First-principles data

## α-quartz GeO₂, point defect Al_Ge, 16.7% Al-doped
r2SCAN0 results
calculated maximum gap around the Fermi energy: 4.139 eV
calculated energy gap between occupied and unoccupied states: 1.763 eV
total magnetization of the cell: 1 Bohr magnetons
largest single-site spin moment (m_max): 0.397 Bohr magnetons
experiment: undoped GeO2 (hexagonal, quartz type, P3121): band gap 6.6 eV

## ferroelectric orthorhombic ZrO₂, neutral point defect V_O (3-fold site), 24 atoms per supercell
HSE06@PBE results
calculated maximum gap around the Fermi energy: 3.718 eV
calculated energy gap between occupied and unoccupied states: 1.715 eV
experiment: undoped ZrO2 (phase not stated): band gap 5.8 eV (indirect)

## β-MgCl₂ (P3̄m1)
PBE+D3(BJ) results
calculated maximum gap around the Fermi energy: 5.570 eV
calculated energy gap between occupied and unoccupied states: 5.570 eV
experiment: MgCl2 (R-3m): band gap 9.2 eV

## As1 Cl1 Cs1 La1 (R3m)
HSE06@PBE results
calculated maximum gap around the Fermi energy: 2.569 eV
calculated energy gap between occupied and unoccupied states: 2.569 eV

## MoS2, sheet
HSE06@PBE results
calculated maximum gap around the Fermi energy: 2.258 eV
calculated energy gap between occupied and unoccupied states: 2.258 eV

## AlBN2 (P-4m2), O substituting for N, 1 in 16
vdW-DF-cx results
remark: doubtful: the moment doesn't fit the electron count, so bands are partly filled on this k-mesh
calculated maximum gap around the Fermi energy: 1.918 eV
calculated energy gap between occupied and unoccupied states: 0.000 eV

## Ga2 In1 N3 (P3m1), point defect Ge_Ga (site 4 of 4), 25% Ge-doped
HSEsol results
calculated maximum gap around the Fermi energy: 0.383 eV
calculated energy gap between occupied and unoccupied states: 0.000 eV

## SnSi3Ge4 (P-43m)
r2SCAN results
calculated maximum gap around the Fermi energy: 0.533 eV
calculated energy gap between occupied and unoccupied states: 0.533 eV

## Mg1 Se2 Zn1 (P3m1), point defect Cd_Zn, 1 out of 9
GLLB-SC results
calculated maximum gap around the Fermi energy: 2.914 eV
calculated energy gap between occupied and unoccupied states: 2.914 eV

## Pb2 Se1 Te1 (P4mm), neutral point defect V_Pb (next to 4 Se and 2 Te), 32 atoms per supercell
LDA results
calculated maximum gap around the Fermi energy: 0.533 eV
calculated energy gap between occupied and unoccupied states: 0.000 eV
experiment: undoped PbSe0.5Te0.5 (alloy, Fm-3m): band gap 0.3 eV (300 K, optical gap)

## Ge3Si3N8 (Cc), neutral N vacancy (site 4 of 8), 28-atom cell
MS2 results
calculated maximum gap around the Fermi energy: 1.399 eV
calculated energy gap between occupied and unoccupied states: 0.557 eV

## M-YNbO₄, neutral point defect Y_Nb, 24 atoms per supercell
PBE0@PBE results
calculated maximum gap around the Fermi energy: 3.589 eV
calculated energy gap between occupied and unoccupied states: 2.336 eV
total magnetization of the cell: 2 Bohr magnetons
largest single-site spin moment (m_max): 0.318 Bohr magnetons
experiment: undoped YNbO4 (C2/c): band gap 4.1 eV (powder, absorption edge and luminescence excitation)

## Ge3 N8 Sn3 (R3), point defect C_N (next to 3 Sn), 1 out of 16
r2SCAN results
calculated maximum gap around the Fermi energy: 0.973 eV
calculated energy gap between occupied and unoccupied states: 0.973 eV

## CuPt-ordered Ga2PAs (R3m), neutral As vacancy, 28-atom cell
PBE results
calculated maximum gap around the Fermi energy: 0.969 eV
calculated energy gap between occupied and unoccupied states: 0.000 eV
experiment: undoped GaP0.5As0.5 (alloy, F-43m): band gap 2.05 eV

## rock-salt ZnO (Fm3̄m), point defect Li_Zn, 1 out of 16
PBE+D3 results
calculated maximum gap around the Fermi energy: 1.385 eV
calculated energy gap between occupied and unoccupied states: 0.000 eV
experiment: undoped ZnO (P63mc): band gap 3.2 eV (300 K)

## Ga3 In1 S4 (P3m1), point defect Ge_Ga (site 3 of 3), 16.7% Ge-doped
PBE+D3(BJ) results
calculated maximum gap around the Fermi energy: 0.345 eV
calculated energy gap between occupied and unoccupied states: 0.000 eV